Simulation summary

r2SCAN run on BaMg2O3 (Immm) finished: theoretical smallest direct gap = 4.036 eV
WC run on Na2LiBi (P63/mmc), on the lattice of Na2LiSb finished: theoretical smallest direct gap = 0.165 eV
PBEsol run on Li5AuO4 (C2/m) finished: theoretical smallest direct gap = 2.049 eV
HSE06 run on ZrSi2C3 (Imm2) finished: theoretical smallest direct gap = 1.127 eV
GW (G0W0 from r²SCAN) run on BaSr5Si2O10 (Fmm2), -2.4% biaxial strain in the (001) plane finished: theoretical smallest direct gap = 5.703 eV
PBEsol run on CdN6 (C2) finished: theoretical smallest direct gap = 2.484 eV
TPSSh run on KYTe2 (P-3m1) finished: theoretical smallest direct gap = 2.541 eV
HSE06 run on cubic KTO finished: theoretical smallest direct gap = 4.173 eV; vs measured: smallest direct gap 4.35 eV (single crystal, spectroscopic ellipsometry)
HSE06 run on Cs2SrPb2Se4 (C2/m), -1.5% biaxial strain in the (001) plane finished: theoretical smallest direct gap = 1.704 eV, ΔE vs. the undeformed cell = 2.140 meV atom⁻¹, avg. in-plane stress (+ = tension) = -0.627 GPa
PBE0 run on Hf2N2S (P-3m1), +1.5% uniaxial strain along [0001] finished: theoretical smallest direct gap = 3.790 eV
r2SCAN run on MgGeTe2 (R-3m) finished: theoretical smallest direct gap = 1.531 eV
N12-SX run on Hg2InAlI4 (P1), +2.25% biaxial strain in the (001) plane, other dimensions held finished: theoretical smallest direct gap = 2.392 eV
HSE06 run on Ga3AlPAs3 (Amm2), +0.75% biaxial strain in the (001) plane finished: theoretical smallest direct gap = 1.645 eV, ΔE vs. the undeformed cell = 0.994 meV atom⁻¹, avg. in-plane stress (+ = tension) = 0.944 GPa
HSE06 run on CaAl2Te4 (P4/nbm), +0.5% biaxial strain in the (001) plane finished: theoretical smallest direct gap = 2.037 eV
LDA (VWN) run on magnesium indium oxide (R3m) finished: theoretical smallest direct gap = 1.282 eV
r²SCAN+D3(BJ) run on 1T-hafnium disulphide, +1.5% biaxial strain in the (0001) plane, other dimensions held finished: theoretical smallest direct gap = 2.209 eV
LDA+SOC run on RbNaMg2P2 (P4mm), on the lattice of KNaMg2P2 finished: theoretical smallest direct gap = 1.468 eV
HSE06 run on silver aluminium sulfide (P42/m) finished: theoretical smallest direct gap = 4.067 eV; vs measured: AgAlS2 (I-42d): band gap 3.19 eV (single crystal, 300 K, thermoreflectance)
AM05 run on zinc-blende cadmium sulphide, -2% uniaxial strain along [001] finished: theoretical smallest direct gap = 1.026 eV; vs measured: unstrained CdS (sphalerite, F-43m): band gap 2.42 eV (298 K)
evGW@r²SCAN run on Sc2AlN3 (Immm) finished: theoretical smallest direct gap = 3.253 eV
optB88-vdW run on W2SnS3Se3 (Cm), +1.6% biaxial strain in the (001) plane finished: theoretical smallest direct gap = 0.344 eV
HSE06 run on AlB3N4 (P-43m), -1.5% uniaxial strain along [110], other dimensions held finished: theoretical smallest direct gap = 4.853 eV
HSE06+D3(BJ) run on Na2PtI6 (R-3), +3% uniaxial strain along [11-20] finished: theoretical smallest direct gap = 1.959 eV, ΔE vs. the undeformed cell = 1.991 meV atom⁻¹, applied uniaxial stress (σ > 0 for tension) = 0.649 GPa
r²SCAN+rVV10 run on Ca2SnI6 (C2/m) finished: theoretical smallest direct gap = 2.834 eV
HSE06 run on pyroxene-type BiGaO3, +1.2% uniaxial strain along [001] finished: theoretical smallest direct gap = 3.178 eV
TPSS run on MgAs2O6 (P-31m), -2.4% uniaxial strain along [11-20], other dimensions held finished: theoretical smallest direct gap = 3.486 eV
GW (G0W0 from HSE06) run on Ba2InO3Br (P4/nmm), -1% biaxial strain in the (001) plane finished: theoretical smallest direct gap = 4.456 eV
DD-RSH-CAM run on Mg3ZnS4 (P-43m) finished: theoretical smallest direct gap = 5.009 eV
PBEsol run on Ca3SbBr3 (Pm-3m) finished: theoretical smallest direct gap = 1.483 eV
SCAN+rVV10 run on Mg2Zn2S3Te (P3m1) finished: theoretical smallest direct gap = 0.567 eV
optB88-vdW run on BeZnO2 (I-42d), +0.5% biaxial strain in the (100) plane finished: theoretical smallest direct gap = 2.888 eV
r²SCAN+SOC run on LaAlTe2 (Pm), -1.2% uniaxial strain along [001] finished: theoretical smallest direct gap = 0.685 eV